When Na3PS4 (P-421c) is measured, the band gap is 4.05 eV (powder, UV-vis diffuse reflectance). When Na3PS4 (cubic, I-43m) is measured, the density is 2.2 g/cm³ (approximate value). With HSE06, we obtain for cubic sodium thiophosphate in P-43m a computed direct gap Eg^dir of 4.50 eV and a volumetric mass density of 1.20 g/cm³.
Calculations on rhombohedral lutetium fluoride in R-3 with r²SCAN+D4 yield a computed direct gap Eg^dir of 6.78 eV.
Calculations on hexagonal LiBaBi in P63/mmc with HSE06 yield a computed direct gap Eg^dir of 1.16 eV, a volumetric mass density of 5.88 g/cm³ and an energy above the lowest-energy combination of other phases of -66 meV per atom.
With HSE06, we obtain for cubic indium(I) chloride in Fm-3m a computed direct gap Eg^dir of 2.01 eV.
Calculations on triclinic Cs5ScO2I4 in P-1 with HSE06 yield a computed direct gap Eg^dir of 3.02 eV.
With r²SCAN+U+rVV10, we obtain for cubic gallium monochloride in Fm-3m a computed direct gap Eg^dir of 1.67 eV.
With r²SCAN+U, we obtain for monoclinic FeClF2 in Cc a computed direct gap Eg^dir of 2.24 eV.
With HSE06, we obtain for monoclinic Sr2GaPaO6 in P21/c a computed direct gap Eg^dir of 5.20 eV.
With r²SCANh, we obtain for tetragonal YCuOS in P4/nmm a computed direct gap Eg^dir of 2.67 eV, a volumetric mass density of 5.49 g/cm³ and an energy above the lowest-energy combination of other phases of 24 meV per atom.
With HSE06, we obtain for rhombohedral CaLa2ZrO6 in R3 a computed direct gap Eg^dir of 5.83 eV.
Calculations on tetragonal Bi2ThO4Se in P4/mmm with HSE06 yield a computed direct gap Eg^dir of 1.49 eV.
With BEEF-vdW, we obtain for orthorhombic LiAgMnS2 in Fdd2 a computed direct gap Eg^dir of 1.85 eV.
Calculations on RbKTe in P63/mmc with HSE06 yield a computed direct gap Eg^dir of 2.34 eV and a computed electronic band gap Eg with SOC included of 2.21 eV.
With r²SCANh, we obtain for monoclinic AgCuF4 in P21/c a computed direct gap Eg^dir of 1.19 eV and a volumetric mass density of 5.57 g/cm³.
In experiments on PbS (rocksalt, Fm-3m), the smallest direct gap is 0.41 eV (300 K). With PBE, we obtain for monoclinic lead sulfide in P21/m a computed direct gap Eg^dir of 1.85 eV.
Calculations on KIF4 in I4/mcm with HSE06 yield a computed direct gap Eg^dir of 4.51 eV.
Calculations on reidite (zirconium silicate) in I41/a with HSE06 yield a computed direct gap Eg^dir of 6.08 eV.
Calculations on La2LuO4Cl in P4/mmm with r²SCANh yield a computed direct gap Eg^dir of 4.23 eV, a volumetric mass density of 6.41 g/cm³ and an energy above the lowest-energy combination of other phases of 177 meV per atom.
In the lab, Cs2O (R-3m) shows a smallest direct gap of 2.2 eV (powder, 4.2 K, optical absorption). With PBE, we obtain for Cs2O in Pbcn a computed direct gap Eg^dir of 0.74 eV.
As measured, RbCuZrSe3 (Cmcm) has a band gap of 0.95 eV (diffuse reflectance). Calculations on orthorhombic RbCuZrSe3 in Cmcm with r2SCAN yield a computed direct gap Eg^dir of 0.51 eV.
Calculations on orthorhombic Rb2HfSe3 in Cmcm (spin polarisation off) with PBE yield a computed direct gap Eg^dir of 1.53 eV.
Calculations on tetragonal BePdF6 in P4/n with HSE06 yield a computed direct gap Eg^dir of 2.67 eV.
As measured, SrSO4 (phase not stated) has a density of 3.96 g/cm³ (orthorhombic). With HSE06, we obtain for SrSO4 in I41/amd a computed direct gap Eg^dir of 7.59 eV, a volumetric mass density of 3.58 g/cm³ and an energy above the lowest-energy combination of other phases of 39 meV per atom.
Calculations on monoclinic KPtTe2 in C2/m with HSE06 yield a computed direct gap Eg^dir of 1.40 eV.
Calculations on tetragonal Tl2Cd2Te3 in P-4m2 with r2SCAN yield a computed direct gap Eg^dir of 0.78 eV.
With HSE06, we obtain for monoclinic LiAlSbI7 in P21 a computed direct gap Eg^dir of 2.79 eV.
Calculations on Mn5Fe2S8 in P-42m with r2SCAN yield a computed direct gap Eg^dir of 0.58 eV.
Calculations on K3Sc3Ti2O10 in Cmcm with r²SCAN+rVV10 yield a computed direct gap Eg^dir of 3.81 eV.
With r²SCANh, we obtain for tetragonal LiAuCl2 in P42/mbc a computed direct gap Eg^dir of 3.05 eV, a computed electronic band gap Eg with SOC included of 2.94 eV, a volumetric mass density of 5.06 g/cm³ and an energy above the lowest-energy combination of other phases of 51 meV per atom.
Calculations on orthorhombic K2NiAs2 in Cmcm with HSE06 yield a computed direct gap Eg^dir of 1.97 eV.
Calculations on LiZn2AlTe4 in I-4 with HSEsol yield a computed direct gap Eg^dir of 2.43 eV, a volumetric mass density of 4.95 g/cm³ and an energy above the lowest-energy combination of other phases of 12 meV per atom.
With PBE, we obtain for KBiTe2 in R-3m a computed direct gap Eg^dir of 1.23 eV.